Computed values

In1 Pd2 Ti1 (P4/mmm, No. 123) was studied in HISS, where its density of states within about 0.2 eV of the Fermi energy equals 0.309 states/eV per atom and its ⟨vF⟩ equals 5.450 10⁵ m/s.
Ba2 O6 Ru1 Sr1 (I4/m, No. 87) (-1.5% biaxial strain in the (001) plane) was studied in DFT-PBEsol (remark: not the ground state), where its lowest ω_opt(Γ) (< 0 if imaginary) equals 65.99 1/cm.
When Li2PtO3 (C2/m) at ambient pressure is measured, the band gap is 2.3 eV (UV-visible reflectance). lithium platinate (C2/m, No. 12) (at 15 GPa) was studied in HSEsol, where its theoretical E_gap equals 3.9 eV.
Ag1 Co1 Cu1 Ni1 (Pmm2, No. 25) was studied in DFT-PBEsol, where its Poisson's ratio νH in the Hill approximation equals 0.349, its longitudinal sound speed in the polycrystalline material equals 5.064 km/s, its speed of sound (shear waves, polycrystal) equals 2.439 km/s and its Debye temperature derived from elastic moduli equals 353.7 K.
Within SevenNet-0 (machine-learned potential), Ge7Si (Cm) is found to have a formation energy of 0.0 eV atom⁻¹.
Within DFT-r2SCAN, Br2 Ga1 I1 (P6₃/mmc, No. 194) (-1.5% biaxial strain in the (11-20) plane, other dimensions held) is found to have an average ε∞ of 4.870 and a polarization-averaged long-wavelength refractive index of 2.207.
ordered Cd₀.₂₅Hg₀.₇₅O (Pm, No. 6) (+1% biaxial strain in the (010) plane) was studied in HSE06+D3(BJ), where its theoretical lowest direct bandgap equals 2.204 eV, its E_strained − E_unstrained equals 1.443 meV per atom and its average of the two in-plane principal stresses (tension taken as positive) equals 1.475 GPa.
Within DFT-PBEsol, B3 Ga4 Sb7 (R3m, No. 160) is found to have a cell volume per atom of 24 Å³/atom.
Bi2 Cu2 Zr1 (P3̄m1, No. 164) was studied in LAK, where its theoretical E_gap equals 0.0 eV.
barium orthovanadate (R3̄m, No. 166) (-1.5% uniaxial strain along [1-100]) was studied in HSE06+BSE, where its ground-state direct-exciton binding energy equals 1.954 eV and its refractive index at 589 nm including excitonic effects equals 2.003.
Within r2SCAN0, Cd2 Mg1 S1 Te2 (C2, No. 5) (remark: doubtful) is found to have a theoretical E_gap of 2.1 eV.
Within DFT-HSE06, Be1 Zn2 (I4/mmm, No. 139) is found to have a lowest ω_opt(Γ) (< 0 if imaginary) of 99.53 1/cm.
Within DFT-r2SCAN, Al4 Cu1 (R3̄m, No. 166) (on the lattice of AgAl4) is found to have a ρab (phonon-limited, 300 K) of 6.571 micro-ohm cm, a ρc (phonon-limited, 300 K) of 7.956 micro-ohm cm, an electron-phonon coupling strength λ of 0.517 and a 300 K electron mean free path of 12.55 nm.
Al1 Hf1 N2 Y1 (C2/m, No. 12) was studied in r2SCAN+D3(BJ), where its formation energy equals -1.4 eV atom⁻¹.
Cd2 Mg1 S3 (P3̄m1, No. 164) (+4.5% biaxial strain in the (0001) plane) was studied in r2SCAN+D3(BJ) (remark: without LO-TO splitting), where its ω_max(Γ) equals 301 1/cm.
Ca1 Cu1 Ir1 Si2 (I4̄m2, No. 119) was studied in MACE-MPA-0 (machine-learned potential), where its elastic stiffness coefficient c44 equals 58.24 GPa, its Poisson's ratio νH in the Hill approximation equals 0.305, its longitudinal sound speed in the polycrystalline material equals 4.968 km/s, its speed of sound (shear waves, polycrystal) equals 2.629 km/s and its Debye temperature derived from elastic moduli equals 342.4 K.
Within SevenNet-0+D3(BJ) (machine-learned potential), Ca1 Cd1 Cl2 F2 (P2/m, No. 10) is found to have a formation energy of -2.5 eV atom⁻¹.
Na2K3Br5 (C2/m) was studied in rev-vdW-DF2 (remark: doubtful: it includes the strain energy of another functional's geometry), where its formation energy equals -2.0 eV atom⁻¹.
Ba2 Cd1 Sr2 Zn1 (Amm2, No. 38) was studied in DFT-r2SCAN, where its formation energy equals -0.2 eV atom⁻¹.
Ag1 As1 Cl6 K1 (C2, No. 5) was studied in MS1 (remark: doubtful: the average over energy may be far from the value at the Fermi level itself, and can even change the other way), where its density of states within about 0.2 eV of the Fermi energy equals 0.582 states/eV per atom.
In the lab, CrPt3 (Pm-3m) shows a saturation moment per atom of 0.545 μB (Cu3Au type, 0 K, ordered state). L12 CrPt₃ (Pm3̄m, No. 221) was studied in DFT-HSE06, where its magnetic moment equals 0.8 Bohr magnetons per atom.
Cl6 Rb1 Sb1 Sr1 (P312, No. 149) was studied in DFT-r2SCAN (remark: doubtful), where its orientationally averaged effective hole mass (harmonic average) equals 4.128 m₀.
Within DFT-PBEsol, Sb1 Sc1 Se1 (I4/mmm, No. 139) (on the lattice of ScAsSe) (remark: doubtful: the k-mesh, or the interpolation on it, may be too coarse) is found to have a density of states within about 0.2 eV of the Fermi energy of 0.090 states/eV per atom.
Within DFT-PBEsol, N3 Nb2 Zr1 (P4/nmm, No. 129) is found to have a cell volume per atom of 11 Å³/atom.